{"formula": "zinc-blende GaSb", "sg": "F-43m", "case": "(110) surface, 11.0 Å film", "xc": "GGA-PBE", "computed Eg [eV]": 0.42, "observed": "bulk GaSb (zincblende, F-43m): band gap 0.67 eV (300 K)"}
{"formula": "BaSn3 intermetallic", "sg": "P63/mmc, no. 194", "case": "(0001) facet, slab thickness = 10.8 Å", "xc": "GGA-PBEsol", "computed Eg [eV]": 0.00, "observed": "bulk BaSn3 (P63/mmc): band gap 0 eV (metallic, no gap)"}
{"formula": "PdInSn intermetallic", "sg": "P3m1, no. 156", "xc": "r²SCAN", "computed Eg [eV]": 0.00}
{"formula": "cubic CdS", "sg": "F-43m, no. 216", "case": "(110) facet, slab thickness = 6.2 Å", "xc": "HSE06@PBE", "computed Eg [eV]": 2.68, "observed": "bulk CdS (sphalerite, F-43m): band gap 2.4 eV"}
{"formula": "chalcopyrite CdSnAs2", "case": "(110) facet, slab thickness = 6.5 Å", "xc": "HSE06", "computed Eg [eV]": 0.75, "observed": "bulk CdSnAs2 (chalcopyrite, I-42d): band gap 0.26 eV (0 K)"}
{"formula": "ordered Hf0.8Ti0.2S2", "sg": "C2/m, no. 12", "case": "two-dimensional crystal, number of layers: 1", "xc": "PBE+D3(BJ)", "computed Eg [eV]": 0.64}
{"formula": "HfSiSe", "sg": "P4/nmm, no. 129", "case": "(100) facet, slab thickness = 3.6 Å", "xc": "GGA-PBE", "remark": "doubtful: the gap is so narrow that the bands may be crossed or inverted", "computed Eg [eV]": 0.07}
{"formula": "TaW2N3", "sg": "P-6m2", "case": "(11-20) surface, 7.3 Å film", "xc": "GGA-PBE", "computed Eg [eV]": 0.00}
{"formula": "TiMo intermetallic", "case": "(010)-oriented film, parent-cubic {110} orientation, thickness of about 12 Å, with replacement of the outermost titanium by tantalum", "xc": "LDA", "computed Eg [eV]": 0.00}
{"formula": "Mg2ZnO3", "sg": "P-3m1", "case": "(10-10) surface, 5.2 Å film", "xc": "HSE06", "computed Eg [eV]": 2.72}
{"formula": "monoclinic NiP2", "case": "(001) facet, slab thickness = 7.3 Å", "xc": "GGA-PBE", "remark": "doubtful", "computed Eg [eV]": 0.00, "observed": "bulk NiP2 (monoclinic, C2/c): band gap 0.5 eV (polycrystal, thermal gap extrapolated to 0 K, resistivity vs temperature)"}
{"formula": "lonsdaleite (C)", "sg": "P63/mmc, no. 194", "case": "(10-11) facet, 6.8 Å thick hydrogen-passivated film", "xc": "WC", "computed Eg [eV]": 2.75, "observed": "bulk C (phase not stated): band gap 5.48 eV (0 K, indirect)"}
{"formula": "Sn2SiGe3N8", "sg": "Pm, no. 6", "xc": "r²SCAN+rVV10", "computed Eg [eV]": 1.83}
{"formula": "KNdO2 (potassium neodymium oxide)", "sg": "R-3m, no. 166", "xc": "GGA-PBE", "computed Eg [eV]": 0.00}
{"formula": "ordered Zn0.75Cd0.25P2", "sg": "C222, no. 21", "xc": "HSE03", "computed Eg [eV]": 1.47}
{"formula": "AgCuI2 (silver copper iodide)", "sg": "P3m1, no. 156", "xc": "GGA-PBEsol", "computed Eg [eV]": 1.02}